First-principles data

Calculations on monoclinic Na2Ag3Br5 (space group C2/m) with HSE12s yield a calculated minimum direct energy gap of 3.236 eV.
With DFT-HSE06, we obtain for tetragonal SrCu2O2 (space group I41/amd) (+2% uniaxial strain along [001]) a calculated minimum direct energy gap of 3.161 eV. In experiments on unstrained SrCu2O2 (tetragonal, I41/amd), the band gap is 3.3 eV (direct).
Calculations on trigonal GaAl2P3 (space group P3m1) (at 2 GPa) with DFT-r2SCAN yield a calculated minimum direct energy gap of 2.647 eV.
Calculations on orthorhombic HfO2 (space group Pmn21) with DFT-HSE06 yield a calculated minimum direct energy gap of 5.807 eV. Experimentally, HfO2 (monoclinic, P21/c) has a smallest direct gap of 5.61 eV (powder, 300 K, diffuse reflectance).